Simulation summary

DFT (r2SCAN) predicts that monoclinic antimonic oxide in P21/c has a volume of 11.4 Å³/atom. Experiment gives Sb2O5 (C2/c) a volume of 11.37 Å³/atom (diffraction).
DFT (PBE) predicts that monoclinic dirubidium molybdate (+3% axial strain in the [100] direction) has a volume of 21.6 Å³/atom. Measurements on unstrained Rb2MoO4 (C2/m) find a volume of 20.24 Å³/atom (diffraction).
DFT (r2SCAN) predicts that InGa3N4 in P3m1 has a volume of 12.4 Å³/atom.
MACE-MPA-0+D3(BJ) (machine-learned potential) predicts that HgO in P3221 (-0.75% biaxial strain in the (0001) plane) has a volume of 16.7 Å³/atom. In experiments on unstrained HgO (Imm2), the volume is 16.13 Å³/atom (diffraction).
TPSS gives monoclinic YLuSi2O7 in C2 (+0.8% axial strain in the [001] direction) a volume of 12.8 Å³/atom.
DFT (PBEsol) gives HfRuPdSi2 in I-4m2 a volume of 15.1 Å³/atom.
DFT (r2SCAN) predicts that Hf2WMo3N6 in P3m1 (at 4.5 GPa) has a volume of 10.5 Å³/atom.
MACE-MPA-0 (machine-learned potential) gives cubic NiTi2 in Fm-3m a volume of 16.2 Å³/atom. Measurements on NiTi2 (Fd-3m) find a volume of 15.11 Å³/atom (diffraction).